NaLuCl4 (110) surface in Pbcn, no. 60 / r²SCAN / specific surface energy: 0.11 J/m2
CrP in Pnma, no. 62 / r²SCAN / average volume per atom: 13.9 Å³ per atom [measured: volume = 12.47 Å³/atom (diffraction)]